First-principles data

Formula  Symmetry  System  measured  Method  Remark  Computed band gap [eV]
Fr2NaLaCl6  Fm-3m  -  -  DD-r²SCANH with spin-orbit coupling  -  8.32
IrP2  P21/c  -  optical gap = 1.1 eV (298 K)  HSE  -  1.16
K2Na3Cd5O5F5  P4mm  -  -  r²SCAN  -  0.66
Li2ZrF6  Fddd  -  -  HSE  -  9.22
silicon diphosphide  I-42m  -  SiP2 (phase not stated): band gap = 2.0 eV  r²SCAN+rVV10  -  0.00
bismuth zinc titanate  I4mm  -  -  HSE  -  2.73
cubic perovskite AgMgF3  Pm-3m  -  -  r²SCAN  -  2.70
scandium niobate  P2_1/c  -  ScNbO4 (monoclinic wolframite-type, P2/c): band gap = 4.8 eV (powder, UV-vis diffuse reflectance)  HSE  -  3.49
Cs2NiH4  I4/mmm  -  -  HSE  -  2.73
Cs2HgPb  Cmcm  -  -  HSE  -  0.70
BaSr3Mn4O12  P-6m2  -  -  r²SCAN+U  -  2.31
Ga2HfTe4  P-3m1  -  -  HSE  -  0.47
BiHg3I3  R3m  -  -  r²SCAN+rVV10  -  0.99
CsSnS2  C2  -  -  HSE  -  2.66
LaCuMgS3  Cmcm  -  -  HSE  -  2.03
LiTaO2F2  Cmmm  -  -  HSE  -  5.56
CaHgSn  P6_3mc  -  -  HSE  -  0.00
Sr4CdO5  I4/m  -  -  r²SCANh  -  3.66
hexagonal caesium cadmium bromide  -  -  optical gap = 4.1 eV (experimental value quoted from earlier work)  HSE  -  4.14
Mg3BN3  P4/mmm  -  -  r²SCANh  -  1.31
Ce3In  Pm-3m  -  band gap = 0 eV (Cu3Au type, a metal, no gap)  r²SCAN  -  0.00
LuTeCl  P63mc  -  -  GGA-PBE  -  1.74
KSrCl3  R-3  -  -  GW (G0W0 from r²SCAN)  -  8.65
Ca3H4Te  P4/mmm  -  -  HSE  -  1.19
CaTmNiGe3  P6/mmm  nonmagnetic calculation  -  r²SCAN  4f levels left out  0.00
SbCH3Cl2  P2_1/m  -  -  r²SCAN+rVV10  -  2.99
Tl4SnSe3S  Cc  -  -  HSE  -  1.69
LuBi2O4Cl  P4/mmm  -  -  HSE  -  2.45
lithium magnesium germanate  P2/c  -  Li2MgGeO4 (orthorhombic Pmn2_1, Pmn21): band gap = 5.47 eV (powder, 300 K, diffuse reflectance spectroscopy)  r²SCAN  -  5.01
Sn2SeS  Pmc2_1  -  -  GW (G0W0 from r²SCAN)  -  1.12
Na2PtCl6  Fm-3m  -  -  r²SCAN+rVV10  -  1.86
MgZn2P2  P-3m1  -  -  HSE  -  1.24